WC-type NbN, +3% [11̄00] uniaxial strain, lateral dimensions fixed | r²SCAN | electronic DOS in a window of about ±0.2 eV centered on the Fermi energy 0.083 states/eV per atom | strain energy per atom 17.20 meV per atom | tension-positive uniaxial stress 16.37 GPa
Cs2CuBiBr6 (Fm-3m) | PBEsol | volumetric mass density 5.191 g/cm³ | average nearest-neighbour interatomic distance 2.879 Å | lattice parameter a 10.92 Å | average distance from the Cu site to its 6 nearest neighbors 2.601 Å
ZnGeN2 (R3m) | LDA (remark: without LO-TO splitting) | highest optical phonon frequency at Γ 783 cm⁻¹; vs measured: ZnGeN2 (Pna21): highest zone-centre phonon 785.9 cm⁻¹ (single crystal, polarized micro-Raman)
trigonal In₃AlGa₂P₆ (No. 157), under biaxial strain of -2% in the (0001) plane | PBE+D4 | directionally averaged hole effective mass (harmonic mean) 0.260 mₑ
Ge₂SSe, two-dimensional crystal, biaxially strained in plane by +1.2% | HSE06@PBE | computed band gap 1.92 eV
orthorhombic PtPdSi₂ (No. 26) | r²SCAN | longest Si–X distance (X = first-shell neighbor) 2.819 Å
trigonal CdZnSSe (No. 156) | LDA | volume 22.9 A^3/atom
trigonal CoRu₂ (No. 164) | r²SCAN (remark: doubtful: it includes the strain energy of another functional's geometry) | formation energy 0.22 eV/atom
rock-salt LiCl (Fm-3m) | PBE | computed band gap 6.25 eV; vs measured: optical gap 8.6 eV (lowest absorption peak)
tetragonal YSc₂InN₄ (No. 139), +2.25% [100] uniaxial strain | HSE03 | computed band gap 1.46 eV
hexagonal TaRuN₂ (No. 174) | PET-OMat-S (machine-learned potential) | formation energy -0.20 eV/atom
monoclinic TiGe₂O₆ (No. 5), under biaxial strain of -3% in the (010) plane | PBE (remark: doubtful) | directionally averaged hole effective mass (harmonic mean) 4.473 mₑ